PBEsol predicts that HfTiO4 (hafnium titanate) (P2/c, no. 13) (remark: doubtful: the cells may differ in a second way, such as a distortion that only some of them made, so their differences needn't come from the stated change) has a hole mass (harmonic mean over directions) of 1.830 m_e.
PBEsol predicts that substitutional Mo on the Hf site (Mo_Hf) (site 1 of 3) in Hf5Zn (Cmmm, no. 65) (1 in 30) has a substitution energy of 0.22 eV.
r2SCAN gives V6CuAg3 (Amm2) a density of states within about 0.4 eV of the Fermi level of 0.796 states/eV per atom and an energy of mixing from V3Cu2 and V3Ag2 in the I4/mmm structure of 30.68 meV/atom.
HSEsol predicts that a neutral missing Ru atom (v_Ru) in Ta3NbW2Ru2 (Pmm2, no. 25) (32-atom cell) has a density of states within about 0.4 eV of the Fermi level of 0.364 states/eV per atom.
MACE-MPA-0+D3(BJ) (machine-learned potential) predicts that substitutional Cd on the Al site (Cd_Al) (site 3 of 6) in Al4As3Sb (Cm, no. 8) (1 in 24) has a substitution energy of 0.75 eV.
PBEsol gives L12 VRh3 a volume of 13.4 Å³/atom. In the lab, it shows a volume of 13.66 Å³/atom (diffraction).
PBEsol predicts that a (1 1 0)-oriented surface of Y5PdCu4 (P4/mmm, no. 123) (9.7 Å film) has a work function of 3.25 eV.
PBEsol gives a neutral Sb vacancy (site 5 of 7) in In7GaAsSb7 (Cm) (48-atom cell, from the pure elements) (remark: doubtful) a formation energy of 2.03 eV.
rev-vdW-DF2 gives W2S3Te (C2/m, no. 12) a mean electron effective mass of 0.56 m_e.
HSE06 predicts that a (10-10)-oriented surface of AsTe2 (P-3m1, no. 164) (14.3 Å film) (remark: doubtful: it includes the strain energy of another functional's geometry) has a surface energy of 0.08 J/m2.
SevenNet-l3i5 (machine-learned potential) gives KNaTl2O2 (Cm) a bulk modulus of 19 GPa.
vdW-DF3-opt1 predicts that La2Au2Al (P4/mbm, no. 127) has a calculated band gap of 0.00 eV.